PET-OMat-S (machine-learned potential) gives monoclinic AlGaPSb (Pm) (2:2 superlattice) a mean atomic volume of 25.3 A^3/atom. DFT (PBEsol) predicts that AlGaAs2 (P3m1) (3 + 3 superlattice) has a mean atomic volume of 23.0 A^3/atom. DFT (PBEsol) predicts that tetragonal Al3Sn (I4/mmm) has a mean atomic volume of 19.0 A^3/atom. MACE-MPA-0 (machine-learned potential) predicts that tetragonal HfZrGeSiO8 (I-4) (1:1 superlattice) has a mean atomic volume of 10.4 A^3/atom. DFT (r2SCAN) gives Ca3La3Pb2 (R-3m) (2 + 2 superlattice) a mean atomic volume of 32.6 A^3/atom. DFT (PBEsol) predicts that rhombohedral Li2TaSbS6 (R3) (2:2 superlattice) has a mean atomic volume of 19.1 A^3/atom. PET-MAD-S 1.6 (machine-learned potential) predicts that orthorhombic Ti4Si2PbGe (Pmmm) (2:2 superlattice) (remark: doubtful: the cells may differ in a second way, such as a distortion that only some of them made, so their differences needn't come from the stated change) has a mean atomic volume of 17.0 A^3/atom. As measured, NaAgO (I-4m2) has a volume of 17.37 Å³/atom (diffraction). DFT (r2SCAN) gives NaAgO (P4/nmm) (1 + 1 superlattice) a mean atomic volume of 14.5 A^3/atom. DFT (r2SCAN) predicts that Pd2GeSi (Pmc21) has a mean atomic volume of 15.5 A^3/atom. DFT (PBEsol) predicts that trigonal In2Ga4AsPSb4 (P3m1) (1:1 superlattice) has a mean atomic volume of 28.0 A^3/atom. When GdScO3 (Pnma) is measured, the volume is 12.47 Å³/atom (diffraction). DFT (PBE) predicts that trigonal gadolinium scandate (P3m1) (3:3 superlattice) has a mean atomic volume of 12.8 A^3/atom. In experiments on GaAs (F-43m), the volume is 22.59 Å³/atom (diffraction). PBE+D4 gives gallium arsenide a mean atomic volume of 22.9 A^3/atom. DFT (PBEsol) gives orthorhombic MnCoPt2Pd2Ni2 (Pmmm) (2:2 superlattice) a mean atomic volume of 13.0 A^3/atom. PET-OMat-S (machine-learned potential) gives orthorhombic CoNiGeSi (Pmm2) (remark: doubtful: it relaxed to a cell whose proportions differ from the given one's by over 8%) a mean atomic volume of 12.3 A^3/atom. DFT (PBEsol) gives orthorhombic ordered Si0.5Ge0.5 (Pmma) (4:4 superlattice) a mean atomic volume of 21.5 A^3/atom. DFT (PBE) gives PtRuNi2Ge4 (Pm) a mean atomic volume of 15.0 A^3/atom. PET-OMat-S (machine-learned potential) gives PbGeSn2S2Se2 (P4/mmm) (3 + 3 superlattice) a mean atomic volume of 26.1 A^3/atom. Stillinger-Weber (force field) gives rhombohedral HgZnSeS (R3m) (1:1 superlattice) a mean atomic volume of 23.8 A^3/atom. SevenNet-0 (machine-learned potential) predicts that monoclinic Fe2CoNiB4 (Pm) (2:2 superlattice) has a mean atomic volume of 7.9 A^3/atom. PET-OMat-S (machine-learned potential) predicts that PdCoSi2 (Pmc21) has a mean atomic volume of 13.3 A^3/atom. Experimentally, LiGaS2 (Pna21) has a volume of 20.01 Å³/atom (diffraction). DFT (PBEsol) gives trigonal lithium thiogallate (P-3m1) a mean atomic volume of 16.3 A^3/atom. MACE-MPA-0 (machine-learned potential) gives orthorhombic PtCoSi2 (Pmc21) a mean atomic volume of 13.4 A^3/atom. DFT (PBEsol) gives rhombohedral Li2TaNbO6 (R3) (1:1 superlattice) a mean atomic volume of 10.5 A^3/atom. DFT (r2SCAN) predicts that Hf2CN (C2/m) has a mean atomic volume of 12.1 A^3/atom. GFN1-xTB (tight binding) predicts that trigonal Al2GaP3 (P3m1) has a mean atomic volume of 21.8 A^3/atom. PET-OMAD-S+D3(BJ) (machine-learned potential) gives cubic BaSrZnMoO6 (F-43m) (1:1 superlattice) a mean atomic volume of 12.5 A^3/atom. DFT (PBE) predicts that monoclinic Ti2Ta2Si3Ge (Pm) has a mean atomic volume of 15.9 A^3/atom. DFT (PBEsol) predicts that hexagonal BaLaAl4 (P6/mmm) has a mean atomic volume of 26.1 A^3/atom. PET-OMAD-S (machine-learned potential) gives monoclinic ordered W0.75Mo0.25 (P2/m) a mean atomic volume of 15.6 A^3/atom. rev-vdW-DF2 predicts that SnPtSe2S2 (Cm) (3 + 3 superlattice) has a mean atomic volume of 22.4 A^3/atom. DFT (r2SCAN) gives tetragonal Ba2Sb (I4/mmm) a mean atomic volume of 43.6 A^3/atom. Stillinger-Weber (force field) gives Cd4Zn2Se3S3 (Pc) (2 + 2 superlattice) a mean atomic volume of 24.5 A^3/atom.